Computed values

## tantalum niobium tungsten oxide (TaNbW2O8) [Cmm2], (010) plane strained biaxially by +2%, remaining dimensions unchanged
r²SCAN results
remark: doubtful: the cells may differ in a second way, such as a distortion that only some of them made, so their differences needn't come from the stated change
density of states within about 0.4 eV of the Fermi energy: 0.357 states/eV per atom
strain energy per atom: 33.93 meV atom⁻¹
direction-averaged in-plane stress σip (positive for tension): 12.23 GPa

## Mn2Co5Pt3 intermetallic [P3m1]
GGA-PBEsol results
remark: doubtful
density of states within about 0.2 eV of the Fermi energy: 1.115 states/eV per atom
degree of spin polarisation around EF: -13.10 %
largest atomic spin magnetic moment: 1.763 Bohr magnetons

## In2PAs [P-4m2]
GGA-PBEsol results
volume per atom: 26.7 Å³/atom

## CsSnCl2Br [P4/mmm], (001) in-plane biaxial strain of +1%
GGA-PBEsol results
calculated smallest direct gap: 0.455 eV
lab value: unstrained CsSnCl2Br (alloy, Pm-3m): band gap = 2.42 eV (diffuse reflectance)

## NbWS4 [Cm], +2.4% uniaxial strain along [001]
PBE+D3(BJ) results
volume per atom: 18.1 Å³/atom

## BiSbTe3 [R3m]
LDA results
remark: doubtful: the gap is so narrow that the bands may be crossed or inverted
calculated band gap: 0.03 eV

## β-SiC, (001) in-plane biaxial strain of +2%
GGA-PBEsol results
lowest zone-centre optic mode frequency (negative when imaginary): 759.8 cm^-1
mean high-frequency relative permittivity: 7.158
direction-averaged n(0): 2.675
Δn (ne − no): -0.026
lab value: unstrained SiC (3C, F-43m): electronic permittivity = 6.38 (infrared transmission); unstrained SiC (6-layer polytype, P63mc): size of the birefringence = 0.043 (at 589 nm, Thibault's sodium-light value); unstrained SiC (beta, F-43m): refractive index = 2.66 (at 568 nm)

## BaSrZrHfO6 [Pmmm]
GGA-PBE results
CBM effective mass: 0.47 m₀